First-principles data

## Co3InFeO6 in Cm
PBE+U results
a-axis length: 5.803 Å
lattice parameter b: 3.348 Å
cell length c: 14.03 Å
angle β between the conventional lattice vectors a and c: 97.90 degrees

## Cd4SSe2Te in Pm, -2% biaxial strain in the (001) plane
r²SCAN results
a-axis length: 6.990 Å
lattice parameter b: 4.282 Å
cell length c: 7.740 Å
D_calc: 5.500 g/cm3
average nearest-neighbor distance: 2.612 Å
minimum first-shell distance around Se: 2.619 Å

## LaRu3Si2 in P6/mmm
PBEsol results
a-axis length: 5.609 Å
cell length c: 3.593 Å
D_calc: 8.451 g/cm3
average nearest-neighbor distance: 2.555 Å
minimum first-shell distance around Si: 2.419 Å
longest Si–X distance (X = first-shell neighbor): 2.419 Å
observed: a = 5.676, c = 3.558 Å (powder XRD at room temperature)

## Mn3Al in I4/mmm, -2% biaxial strain in the (001) plane
PBEsol results
a-axis length: 3.677 Å
cell length c: 7.012 Å
D_calc: 6.720 g/cm3
average nearest-neighbor distance: 2.540 Å
minimum first-shell distance around Al: 2.540 Å
longest Al–X distance (X = first-shell neighbor): 2.600 Å